Computed values

formula	symmetry	system	theory	result	expt.
tetragonal InGa2P3	I-4m2	-	PBEsol	volume per atom 22 A^3/atom	-
trigonal MoTa2C3	P-3m1	-	PET-OMat-S (machine-learned potential)	lowest zone-center optical phonon frequency (negative if imaginary) 84.10 cm⁻¹	-
tetragonal ordered In0.5Ga0.25Al0.25As	P-42m	-	PET-OMAD-S (machine-learned potential)	volume per atom 25 A^3/atom	-
alpha-quartz SiO2	-	(0001) biaxial strain, ε = -1%	non-SCC DFTB (tight binding)	volume per atom 12 A^3/atom	unstrained SiO2 (P3221): volume = 12.56 Å³/atom (diffraction)
hexagonal TaGe	P6_3/mmc	-	LDA	E_f 0.4 eV atom⁻¹	-
tetragonal Pt5InP	P4/mmm	-	PET-OMAD-S (machine-learned potential)	elastic stiffness c44 48.50 GPa; Poisson's ratio ν_H in the Hill approximation 0.372; longitudinal sound velocity v_l (polycrystalline) 4.187 km s⁻¹; polycrystalline shear wave velocity 1.891 km s⁻¹; θ_D^el 254.6 K	-
β-KBiS2	-	in the TlBiS2 lattice	r²SCAN	electron effective mass 0.27 m0	-
CdAg2S2	P-3m1	-	vdW-DF-C09	E_f -0.4 eV atom⁻¹	-
tetragonal Ga2PN	P-4m2	-	PBEsol	polycrystalline shear wave velocity 3.655 km s⁻¹; θ_D^el 486.7 K	-
zinc-blende ZnSe	F-43m	-	GW (G₀W₀@PBE)	calculated electronic band gap 2.4 eV	band gap = 2.7 eV (zincblende, 298 K)
trigonal B2AlP2As	P3m1	-	PBEsol	θ_D^el 511.3 K	-
α-GeTe	-	-	r²SCAN	volume per atom 28 A^3/atom	GeTe (Fm-3m): volume = 27.16 Å³/atom (diffraction)
cubic NbIr3	Pm-3m	-	PBEsol	elastic stiffness c44 270.0 GPa; Poisson's ratio ν_H in the Hill approximation 0.238; longitudinal sound velocity v_l (polycrystalline) 5.825 km s⁻¹; polycrystalline shear wave velocity 3.417 km s⁻¹; θ_D^el 461.1 K	-
trigonal Pt2Ga3	P-3m1	-	PBE	volume per atom 17 A^3/atom	volume = 15.95 Å³/atom (diffraction)
rock-salt SrSe	Fm-3m	-	r²SCAN	volume per atom 31 A^3/atom	volume = 30.23 Å³/atom (diffraction)
cubic KTaO3	Pm-3m	P = 15 GPa	PBE	electron effective mass 0.39 m0	KTaO3 (perovskite, Pm-3m) at ambient pressure: electron mass = 0.8 m_e (density-of-states, Seebeck coefficient)